| formula | symmetry | case | expt. | theory | calculated band gap [eV] |
|---|---|---|---|---|---|
| InGaS2 | R3m | on the lattice of InGaSe2 | - | PBE+D3(BJ) | 0.48 |
| alpha-trisilicon tetranitride | P31c | -2.4% biaxial strain in the (0001) plane | unstrained Si3N4 (P31c): optical gap = 5.6 eV (powder, diffuse reflectance edge) | HSE06@PBE | 6.58 |
| InAlO3 | P63/mmc | at 3 GPa | - | GGA-PBEsol | 2.37 |
| γ-copper monobromide | F-43m | +1% biaxial strain in the (001) plane | unstrained CuBr (zincblende, F-43m): band gap = 2.98 eV | LDA+SOC | 0.31 |
| bixbyite-type aluminum(III) oxide | - | - | Al2O3 (phase not stated): band gap = 8.7 eV (approximate value) | GGA-PBEsol | 5.31 |
| 6H-carborundum | P6_3mc | started as P63mc (form 2) | band gap = 3.0 eV (6H, 298 K) | r²SCAN | 2.39 |
| rhombohedral MgSnO3 (magnesium metastannate) | R3c | at 5 GPa | MgSnO3 (phase not stated): optical gap = 3.38 eV (film, direct allowed, spray-deposited from 1:1 Mg:Sn solution, annealed at 500 C, Tauc plot) | HSE | 4.37 |
| orthorhombic Al1 B3 N4 | Imm2 | - | - | HSE06@PBE | 4.00 |
| WZ aluminium arsenide | - | - | AlAs (cubic, F-43m): band gap = 2.16 eV (indirect) | PBEsol0 | 3.04 |
| Cd1 H4 Mg1 O4 | - | 2D form, +2% biaxial strain in its plane | - | HSE06@PBE | 4.22 |
| monoclinic Ge3 N8 Si2 Sn1 | Pm | - | - | r2SCAN+rVV10 | 2.68 |
| orthorhombic O8 Si1 Sn3 | Cmmm | +1% uniaxial strain along [001] | - | GLLB-SC | 2.89 |
| hexagonal Mo1 S4 W1 | P-6m2 | +1.8% shear strain between [1-100] and [0001] | unstrained Mo1 S4 W1 (alloy, P63/mmc): band gap = 1.4 eV (photoluminescence at ambient conditions) | B3LYP | 1.83 |
| MoSe2 (molybdenum(IV) selenide) | - | 2D form, +2.25% biaxial strain in its plane | - | HSE06@PBE | 1.64 |
| CuAu-ordered Ga2AsSb | - | - | GaAs0.5Sb0.5 (alloy, F-43m): band gap = 0.81 eV | RPBE+D3 | 0.00 |
| hexagonal C2 Ga1 Nb1 | P6_3mc | on the lattice of GaVC2 | - | HSE | 0.55 |